Simulation summary

Within PBEsol, Y3Ge2Si2 (C2/m) is found to have an atomic volume of 20.6 Å^3/atom.
Within HSE06, chalcostibite CuSbS2 (Pnma) is found to have an atomic volume of 21.0 Å^3/atom. Measurements on it find a volume of 20.70 Å³/atom (diffraction).
Within LDA, monoclinic ZrTiSe2Te2 (P2/m) is found to have an atomic volume of 24.7 Å^3/atom.
Within r2SCAN, cubic Mn4IrPt3Sn4 (P-43m) is found to have an atomic volume of 19.8 Å^3/atom.
Within HSE06, rhombohedral Sc2Te3 (R-3) is found to have an atomic volume of 30.4 Å^3/atom. Experiment gives Sc2Te3 (Fddd) a volume of 29.41 Å³/atom (298 K, diffraction).
monoclinic WMo2Se4Te2 (Cm) was studied in rev-vdW-DF2, where its atomic volume equals 22.2 Å^3/atom.
Within SOGGA, tetragonal Zr2SiGeO8 (I-4m2) is found to have an atomic volume of 11.3 Å^3/atom.
orthorhombic CdZnSSe (Pmn21) was studied in Stillinger-Weber (force field), where its atomic volume equals 23.8 Å^3/atom.
Within SevenNet-l3i5 (machine-learned potential), α-CV2 is found to have an atomic volume of 11.0 Å^3/atom. Measurements on it find a volume of 10.99 Å³/atom (diffraction).
Cs2LaAgI6 (P-3m1) was studied in PBEsol, where its atomic volume equals 42.7 Å^3/atom.
Within PET-MAD-S 1.6 (machine-learned potential), tetragonal Sc2Te (P4/nmm) is found to have an atomic volume of 26.3 Å^3/atom.
Within PBEsol, tetragonal Ba2La4Sb3O2 (I4/mmm) is found to have an atomic volume of 29.5 Å^3/atom.
monoclinic Pb5CdS6 (C2/m) was studied in HSE06, where its atomic volume equals 25.6 Å^3/atom.
Within r2SCAN-L, monoclinic BaSrCaAg3O6 (Cm) is found to have an atomic volume of 15.2 Å^3/atom.
Within r2SCAN, trigonal CaLa2Te3 (P-3m1) is found to have an atomic volume of 33.7 Å^3/atom.
TiBr2 (C2/m) was studied in rVV10, where its atomic volume equals 24.0 Å^3/atom.
Within r2SCAN+D3(BJ)-ATM, trigonal ScCuS2 (P3m1) is found to have an atomic volume of 17.9 Å^3/atom. Measurements on ScCuS2 (P3m1) find a volume of 18.40 Å³/atom (diffraction).
Within SevenNet-0+D3(BJ) (machine-learned potential), HfMo2O8 (Pmn21) is found to have an atomic volume of 18.2 Å^3/atom.
Within SG4, orthorhombic Sr4Al5Ga (Amm2) is found to have an atomic volume of 29.0 Å^3/atom.
Within PBEsol, monoclinic VB (P21/m) is found to have an atomic volume of 8.9 Å^3/atom. Experiment gives VB (Cmcm) a volume of 9.16 Å³/atom (295 K, diffraction).
monoclinic Ba2Sr8Mg (C2/m) was studied in PET-OMat-S (machine-learned potential), where its atomic volume equals 52.7 Å^3/atom.
Within MACE-MPA-0 (machine-learned potential), Ca2ZrSnN4 (P2/m) is found to have an atomic volume of 13.5 Å^3/atom.
Within Stillinger-Weber (force field), monoclinic Cd6SSe4Te (C2) is found to have an atomic volume of 28.2 Å^3/atom.
HfCl2 (Cm) was studied in rVV10 (remark: doubtful), where its atomic volume equals 21.4 Å^3/atom.